formula, symmetry, case, experiment, method, incompressibility [GPa]
RhAl (rhodium aluminide), "Pm-3m, No. 221", in the RhIn lattice, -, MACE-MPA-0 (machine-learned potential), 50
Co2NiCu, "Cm, No. 8", -, -, EAM (force field), 165
Ge2SSe, P4/mmm, -, -, optB88-vdW, 59
PdPt3Ge2Si2, "Pm, No. 6", -, -, MACE-MPA-0 (machine-learned potential), 155
TaNiAl2, I-4m2, -, -, MACE-MPA-0 (machine-learned potential), 156
In3PAs2, "I-4m2, No. 119", -, -, optB88-vdW, 51
Al2PSb, R3m, at 2 GPa, -, DFT (PBE), 69
Al (aluminum), -, -, "bulk modulus 76.9 GPa (face-centred cubic, literature experiment)", SCAN, 79
Al5InN4As2, "Cm, No. 8", -, -, PET-OMat-S (machine-learned potential), 112
TiBiFe2O6, "R3, No. 146", -, -, PET-OMat-S (machine-learned potential), 139
Al3P2Sb, "Imm2, No. 44", -, -, MACE-MPA-0 (machine-learned potential), 80
Li3Co2ZnO6, "C2/m, No. 12", -, -, SevenNet-0 (machine-learned potential), 90
body-centered cubic potassium, -, -, bulk modulus 3.2 GPa (isothermal), DFT (PBEsol), 4
MgY, "P-6m2, No. 187", -, MgY (Pm-3m): bulk modulus 42 GPa (Voigt average from measured stiffnesses), r2SCAN meta-GGA, 35
TiSiO4, Cmmm, -, -, DFT (PBEsol), 256
B2 CoAl, Pm-3m, -, bulk modulus 162 GPa, PET-OMat-S (machine-learned potential), 176
CoTiSn, "P6_3/mmc, No. 194", -, -, PET-OMat-S (machine-learned potential), 130
HfNbCN, "P4/mmm, No. 123", in the TiNbCN lattice, -, PET-OMAD-S (machine-learned potential), 400
HfZr4O10, "R-3m, No. 166", -, -, MACE-MPA-0 (machine-learned potential), 234
SrPd5, P6/mmm, -, -, MACE-MPA-0 (machine-learned potential), 95
Ga2AlAs3, "I-4m2, No. 119", -, -, GFN1-xTB (tight binding), 59
Ga5AlN5Sb, "Cm, No. 8", -, -, SevenNet-l3i5 (machine-learned potential), 53
Hg3S2Te, "I4/mmm, No. 139", -, -, MACE-MPA-0 (machine-learned potential), 55
Cu (copper), -, -, bulk modulus 131 GPa (approximate), DFT (PBE), 142
CoAuZn3, "P3m1, No. 156", -, -, MACE-MPA-0 (machine-learned potential), 96
Cd3S2Se, Imm2, -, -, Stillinger-Weber (force field), 58
NaLiTa2O6, R3, -, -, DFT (PBEsol), 121
BaSrNb2O6, "P4/mmm, No. 123", -, -, MACE-MPA-0 (machine-learned potential), 163
Ca2In2O5, "Pmm2, No. 25", -, -, SevenNet-l3i5 (machine-learned potential), 84
monoclinic indium monoselenide, "C2/m, No. 12", -, bulk modulus 44 GPa (equation-of-state fit), PBE+D3(BJ), 33
NbTaCSi, "P4/mmm, No. 123", -, -, MACE-MPA-0 (machine-learned potential), 213
TiAs (titanium arsenide), "Fm-3m, No. 225", in the ZrAs lattice, -, PET-MAD-S 1.6 (machine-learned potential), 58